DFT results

We ran PBE on a 2D sheet of α-GeSe (3 monolayers) and found that its VBM depth below vacuum is 4.5 eV. When GeSe (orthorhombic layered, Pnma) is measured, the ionisation energy is 5.48 eV (XPS).
When the (101) surface of KFe2As2 (space group I4/mmm) (7.2 Å film) is calculated with PBE, the E_surf is 0.8 J m-2.
When a 2D sheet of monoclinic NbMoSe4 (space group Cm) (1-layer-thick film) is calculated with rev-vdW-DF2, the WF is 5.7 eV.
When monoclinic ordered PtSSe0.5Te0.5 (space group Pm) is calculated with PBE+rVV10L (remark: doubtful: it includes the strain energy of another functional's geometry), the formation energy per atom is -0.4 eV/atom.
When the (100) surface plane of tetragonal Ga2AlBi3 (space group I-4m2) (film thickness 9.0 Å) is calculated with PBEsol, the mean nearest-neighbour distance is 2.735 Å, the film thickness (nucleus to nucleus) is 7.372 Å and the shortest interatomic distance d_min is 2.719 Å.
We ran PBE on tetragonal ZnF2 and found that its calculated energy gap is 3.5 eV. In the lab, it shows a band gap of 7.0 eV.
We ran PET-OMAD-S (machine-learned potential) on tetragonal Hf2CN (space group P4/mmm) and found that its bulk modulus K is 246 GPa.
We ran r2SCAN on Ba-site K (KBa) in hexagonal BaAgBi (space group P6_3/mmc) (1 in every 8 substituted) and found that its a is 4.947 Å, its c-axis lattice parameter is 9.503 Å, its mean distance between the dopant and its 12 nearest neighbours is 3.720 Å and its relative variation of the volume per atom is 0.120 %.
We ran r2SCAN on orthorhombic TaWMo2P4 (space group Amm2) and found that its density of states N(E) averaged over approximately E_F ± 0.4 eV is 0.428 states/eV per atom.
We ran PBEsol on Mn2FeCo5 (space group I4/mmm) and found that its ρ_calc is 8.578 g/cm^3, its mean nearest-neighbour distance is 2.437 Å, its a is 5.635 Å, its c-axis lattice parameter is 5.614 Å, its mean Fe–neighbor distance (8 nearest neighbors) is 2.437 Å and its mean Co–neighbor distance (8 nearest neighbors) is 2.437 Å.
When the (100) surface plane of monoclinic TiVGeSi3 (space group C2) (film thickness 6.2 Å) is calculated with MACE-MPA-0 (machine-learned potential), the E_surf is 1.6 J m-2.
We ran r2SCAN on the (100) surface plane of orthorhombic SrHfO3 (space group Pnma) (film thickness 5.8 Å) and found that its calculated energy gap is 3.7 eV. As measured, SrHfO3 (Pnma) has a band gap of 6.1 eV (film, spectroscopic ellipsometry).
We ran PBE on a neutral N monovacancy (VN) (next to 1 Al, 2 Ga and 1 In) in monoclinic In3Ga2AlN6 (space group Cm) (36-atom supercell, referenced to the pure elements) and found that its energy of formation is 2.6 eV.
We ran LDA on the (001) surface plane of tetragonal SnF2 (film thickness 12.4 Å) and found that its E_vac − E_CBM is 2.6 eV.
When trigonal CaGaGeH (space group P3m1) is calculated with r2SCAN, the volume per atom is 17 A^3/atom. In experiments on it, the volume is 17.90 Å³/atom (diffraction).
When Sn substituting for Si in TiGeSi (space group F222) (1 in 12) is calculated with PBEsol, the density of states N(E) averaged over approximately E_F ± 0.4 eV is 0.381 states/eV per atom.